DFT results

| Crystal | Space group | Case | Method | Remark | Result | expt. |
|---|---|---|---|---|---|---|
| Hf3N2O3 | Cmc21 | - | WC | - | formation energy per atom -2.95 eV per atom | - |
| Pb2TeSeO6 | Pm | - | SevenNet-l3i5 (machine-learned potential) | without LO-TO splitting | ω_max(Γ) 753 cm^-1 | - |
| Au9InSn2 | P2 | +3.6% biaxial strain in the (001) plane | DFT (PBEsol) | - | electronic density of states near the Fermi level (within about 0.4 eV) 0.330 states/eV per atom; mean in-plane stress σ∥ (positive = tensile) 2.657 GPa | - |
| Zr2MgO5 | Cmcm | biaxial ε∥ = -0.75%, (001) plane | DFT (PBE) | doubtful | mh* (harmonic average over directions) 1.468 mₑ | - |
| GeSSe | P3m1 | - | PET-OMat-S+D3(BJ) (machine-learned potential) | - | volume 21.3 Å3/atom | - |
| gamma-copper(I) iodide | - | - | PBE+D3(BJ) | - | E − E(R3m) -1.75 meV atom⁻¹ | - |
| Nb5C2N3 | R-3m | - | r2SCAN meta-GGA | doubtful | electronic density of states near the Fermi level (within about 0.2 eV) 0.385 states/eV per atom | - |
| MnPtNi6 | Pmm2 | - | r2SCAN meta-GGA | - | net magnetic moment μ 1.06 Bohr magnetons per atom | - |
| germanium diselenide | P-3m1 | - | rev-vdW-DF2 | - | electronic density of states near the Fermi level (within about 0.2 eV) 0.318 states/eV per atom; Fermi velocity averaged over the Fermi surface 3.342 10⁵ m/s; G_Hill 16.42 GPa; Hill-averaged Young's modulus 42.60 GPa; C11 101.8 GPa; C12 41.30 GPa | GeSe2 (amorphous): shear modulus = 11 GPa, Young's modulus = 27.5 GPa |
| BaNiO3-type barium zirconium selenide | - | under 1 GPa | DFT (PBE) | - | computed E_gap 0.00 eV | - |
| ZnPbSSe | P3m1 | - | DFT (PBE) | - | formation energy per atom -0.51 eV per atom | - |
| ordered PtS0.5Se1.5 | P2/m | - | GFN1-xTB (tight binding) | doubtful: this method may have relaxed the cell to another structure than the given one | volume 18.6 Å3/atom | - |
| VNbMo2 | P2/m | - | DFT (PBEsol) | - | computed E_gap 0.00 eV | - |
| In3BiO6 | R3 | +1% uniaxial strain parallel to [11-20] | PET-OMAD-S (machine-learned potential) | - | E(ε) − E(0) 0.613 meV atom⁻¹; uniaxial tensile stress (negative in compression) 1.473 GPa | - |
| TiTa3Co8 | P-4m2 | -1% biaxial strain in the (001) plane | DFT (PBEsol) | - | volume 11.9 Å3/atom | - |
| Cs3HoBr6 | Fm-3m | at 1.5 GPa | DFT (PBEsol) | - | net magnetic moment μ 0.40 Bohr magnetons per atom | - |
| Ni3RuSiGe3 | Pm | - | r2SCAN meta-GGA | - | mean bond length between the Ru site and its 10 nearest neighbours 2.609 Å | - |
| VNb4ZrN6 | P3m1 | - | DFT (PBE) | doubtful: it includes the strain energy of another functional's geometry | formation energy per atom -1.08 eV per atom | - |
| gallium phosphide | F-43m | using the GaAs cell parameters | DFT (PBE) | - | G_Hill 42.07 GPa; Hill-averaged Young's modulus 92.70 GPa; C11 83.82 GPa; C12 16.29 GPa; C44 48.72 GPa | unstrained GaP (F-43m): shear modulus = 56 GPa (polycrystal, 298 K), Young's modulus = 140 GPa, C11 = 141.2 GPa (single crystal, 300 K), C44 = 70 GPa; unstrained GaP (zinc blende, F-43m): C12 = 62.03 GPa (300 K) |
| RuCoCuAl3 | Amm2 | -1.2% uniaxial strain along [100] | DFT (PBE) | - | net magnetic moment μ 0.06 Bohr magnetons per atom | - |
| Sb2Sc5N7 | I-4m2 | - | MACE-MPA-0 (machine-learned potential) | doubtful: it relaxed to a cell whose proportions differ from the given one's by over 8% | formation energy per atom -0.95 eV per atom | - |
| bismuth antimonate | P-4m2 | - | DFT (PBE) | - | volume 13.3 Å3/atom | BiSbO4 (C2/c): volume = 12.86 Å³/atom (293 K, diffraction) |
| Pd6FeMn | P4/mmm | biaxial ε∥ = +1.5%, (001) plane | RPBE | - | net magnetic moment μ 1.09 Bohr magnetons per atom | - |
| NbTa2VO8 | Cmmm | biaxial ε∥ = -1%, (010) plane | DFT (PBEsol) | - | maximum first-shell bond length around tantalum 2.056 Å; strain component in the direction normal to (010) 0.471 % | - |